With DFT-PBEsol, we obtain for Al4Ni2PtCo in P4mm a bulk modulus B_0 of 183 GPa.
With DFT-r2SCAN, we obtain for Zn2RhHf in Cmm2 a bulk modulus B_0 of 129 GPa.
Calculations on Pt2AgCu4 in R3m with PET-MAD-S 1.6 (machine-learned potential) yield a bulk modulus B_0 of 160 GPa.
Calculations on MoW3Ta in Fmm2 with DFT-r2SCAN yield a bulk modulus B_0 of 285 GPa.
Calculations on Mg4Zn4SeTe7 in Pmm2 with B3LYP yield a bulk modulus B_0 of 39 GPa.
Calculations on CoMnO4 in C2/m with rVV10 (remark: doubtful) yield a bulk modulus B_0 of 79 GPa.
Calculations on Ga2PdRu in Fm-3m with PET-OMat-S (machine-learned potential) yield a bulk modulus B_0 of 162 GPa.
With DFT-PBEsol, we obtain for Y2O3 in C2/m a bulk modulus B_0 of 151 GPa. Experiment gives Y2O3 (C-type cubic bixbyite, Ia-3) a bulk modulus of 147 GPa (powder, high-pressure XRD).
With DFT-r2SCAN, we obtain for Al2AgBa in C2/m a bulk modulus B_0 of 45 GPa.
Calculations on Ca2MgPAs in Cmc21 with PET-MAD-S 1.6+D3(BJ) (machine-learned potential) yield a bulk modulus B_0 of 51 GPa.
With DFT-PBEsol, we obtain for Al3CuRu in I4mm a bulk modulus B_0 of 154 GPa.
Calculations on CrZr3O in Cmcm with DFT-PBEsol yield a bulk modulus B_0 of 160 GPa.
With PET-MAD-S 1.6 (machine-learned potential), we obtain for Sc3Au2Ga4 in C2/m a bulk modulus B_0 of 93 GPa.
With PET-MAD-S 1.6+D3(BJ) (machine-learned potential), we obtain for Al4Sc4GaYN10 in C2 a bulk modulus B_0 of 216 GPa.
With EAM (force field), we obtain for PtNi2PdFe in P1 a bulk modulus B_0 of 184 GPa.
With DFT-HSE06, we obtain for AlWMoTa in I4/mmm a bulk modulus B_0 of 201 GPa.